Simulation summary

formula, symmetry, functional, volume [Å³/atom], experiment
α-B₂O₃, -, MACE-MPA-0 (machine-learned potential), 10.2, volume = 9.05 Å³/atom (diffraction)
GaS, F-43m, PBE+D3(BJ), 24.8, GaS (P63/mmc): volume = 21.57 Å³/atom (diffraction)